RbTlSc2Se4 in P-6m2, no. 187, using the RbTlSc2S4 cell parameters by HSEsol → computed smallest direct gap 2.347 eV
ScSiSe3 in P-31m, no. 162 by HSE06+D3 → density 4.135 g/cm³, mean distance to the nearest neighbour 2.363 Å, lattice constant a 6.468 Å, lattice constant c 6.873 Å, mean distance from the Se site to its first shell of neighbours 2.279 Å
Fr4AgBr3 in Cmmm by GGA-PBEsol → computed band gap 1.90 eV
C5FeO5 in C2/c, at 1.5 GPa by r2SCAN+D3(BJ) → volume 13.6 Å³ per atom [experiment: C5FeO5 (C2/c) at ambient pressure: volume 16.01 Å³/atom (diffraction)]
Pt5Se6Te4 in P-3m1, no. 164 by rVV10 → bulk modulus 57 GPa
BiSbS4 in P1, no. 1, ordered, space group P1, 50% unlike pairs by B1WC (remark: doubtful: it includes the strain energy of another functional's geometry) → energy relative to the Cm order 0.183 meV/atom
Au4InSb3 in Cmmm, no. 65 by BEEF-vdW → density of states within about 0.2 eV of the Fermi level 0.506 states/eV per atom
Ag2SnCl6 in R-3, no. 148 by r2SCAN+D3(BJ) → mean electron mass 0.63 electron masses
Y3Sc3Ta2O14 in C2, no. 5 by MACE-MPA-0 (machine-learned potential) (remark: without LO-TO splitting) → top optical phonon 896 cm⁻¹
Co4PtPdNi2 in Cmmm, no. 65, at a pressure of 10 GPa by r²SCAN → net moment 1.25 μB per atom
CrPd2 in P21/m, no. 11, under biaxial strain of -1.2% in the (001) plane by GGA-PBEsol → lattice constant a 3.715 Å, lattice constant b 3.860 Å, lattice constant c 6.102 Å, density 10.54 g/cm³, mean distance to the nearest neighbour 2.647 Å, shortest distance from Pd to its first shell of neighbours 2.646 Å
Mg3La3NiPd2 in P-62m, no. 189, (10-10) biaxial strain, ε∥ = +2%, ε⊥ = 0 by r²SCAN → mean distance to the nearest neighbour 2.951 Å, shortest distance from La to its first shell of neighbours 3.136 Å, longest distance from La to its first shell of neighbours 3.505 Å